- monoclinic indium orthoniobate: PET-OMAD-S (machine-learned potential) (remark: without LO-TO splitting) top optical phonon 779 cm⁻¹ [experiment: highest zone-centre phonon 817 cm⁻¹ (powder, Raman spectroscopy)]
- Mg2AgAlS4 (space group I-42m, no. 121): PET-OMAD-S (machine-learned potential) (remark: without LO-TO splitting) top optical phonon 424 cm⁻¹
- BaAgAuSe2 (space group Cmme, no. 67): DFT-PBEsol (remark: without LO-TO splitting) top optical phonon 232 cm⁻¹
- PtTe5 (space group Cmmm, no. 65), at 4.5 GPa: optPBE-vdW (remark: without LO-TO splitting) top optical phonon 157 cm⁻¹
- zinc-blende gallium(III) nitride (space group F-43m, no. 216): DFT-PBEsol (remark: without LO-TO splitting) top optical phonon 534 cm⁻¹ [experiment: highest zone-centre phonon 552 cm⁻¹]
- ordered AcLuTe2.5S0.5 (space group Cm, no. 8), -2.4% biaxial strain in the (010) plane, other dimensions held: DFT-PBEsol (remark: without LO-TO splitting) top optical phonon 224 cm⁻¹
- lanthanum fluoroselenide (space group P-6m2, no. 187): DFT-PBEsol (remark: without LO-TO splitting) top optical phonon 310 cm⁻¹
- Ge2Sn4Se5Te (space group P3m1, no. 156), -1% biaxial strain in the (11-20) plane: DFT-PBEsol (remark: without LO-TO splitting) top optical phonon 170 cm⁻¹